Calculated properties

Formula; Symmetry; Case; lab value; Theory; Remark; Result
BiAlSb2Te6; R3m; +0.8% biaxial strain in the (0001) plane; -; rev-vdW-DF2; -; volume 31.9 Å³/atom
ordered Ge0.75Sn0.25; P-4m2; +2.4% uniaxial strain along [110]; -; DFT-PBE; -; "lattice constant a 4.269 Å; lattice constant c 5.968 Å; density 5.142 g/cm³; mean distance to the nearest neighbour 2.577 Å; shortest distance from Ge to its first shell of neighbours 2.548 Å; longest distance from Ge to its first shell of neighbours 2.663 Å"
ZrGeO4 (zirconium germanate); P2_1/c; -; ZrGeO4 (I41/a): highest zone-centre phonon = 802 cm⁻¹ (powder, Raman spectroscopy); MACE-MPA-0+D3(BJ) (machine-learned potential); without LO-TO splitting; top optical phonon 752 cm-1
L12 Ni3Pt; -; -; -; DFT-PBE; -; "elastic constant C44 122.7 GPa; largest spin moment on one atom 0.729 μB; Poisson's ratio (Hill average) 0.306; longitudinal speed of sound in a polycrystal 5.079 km/s; transverse speed of sound in a polycrystal 2.687 km/s; elastic Debye temperature 388.3 K"
ordered WS0.75Se1.25; Pm; -; -; GFN1-xTB (tight binding); doubtful; mean electron mass 0.66 m_e
TiNi2In; Fm-3m; -; -; rev-vdW-DF2; -; "density of states within about 0.2 eV of the Fermi level 0.890 states/eV per atom; mean Fermi velocity 2.846 10⁵ m/s"
La3GdPt4Bi4; P-43m; +1.5% uniaxial strain along [001]; -; DFT-PBE; -; "density 10.86 g/cm³; mean distance to the nearest neighbour 2.986 Å; shortest distance from Gd to its first shell of neighbours 2.941 Å; longest distance from Gd to its first shell of neighbours 2.941 Å; mean transverse strain -0.408 %"
Sr2HfZrO6; P4/mbm; +1.2% biaxial strain in the (001) plane; -; DFT-PBE; -; theoretical band gap 3.75 eV
SnSSe; P6_3mc; -0.8% biaxial strain in the (0001) plane; -; PET-OMat-S+D3(BJ) (machine-learned potential); -; volume 23.9 Å³/atom
RbNaO; P4/nmm; -; -; DFT (LDA); -; theoretical band gap 1.03 eV
Sn2ScIn; Fm-3m; -; -; DFT-PBE; -; volume 25.9 Å³/atom
NiSi; Pmmn; -1.5% uniaxial strain along [100]; -; DFT-PBEsol; -; lowest optical phonon at the zone centre (negative if imaginary) 175.7 cm⁻¹
Zn3As2O8; C2/c; -; -; HSE06@PBE; -; theoretical band gap 4.17 eV
ordered HgBr0.5I0.5; I4mm; -; -; DFT-PBEsol; -; volume 32.1 Å³/atom
CsH2AsO4; P21; -; CsH2AsO4 (I-42d): density = 3.53 g/cm³ (single crystal); DFT-PBE; -; "density 3.335 g/cm³; mean distance to the nearest neighbour 1.506 Å; lattice constant a 5.092 Å; lattice constant b 6.745 Å; lattice constant c 8.247 Å; β of the conventional cell 105.7 °"
Ti3Al (trititanium aluminide); P6_3/mmc; -0.75% biaxial strain in the (0001) plane; unstrained Ti3Al (P63/mmc): volume = 16.72 Å³/atom (300 K, diffraction); DFT-PBE; -; volume 16.5 Å³/atom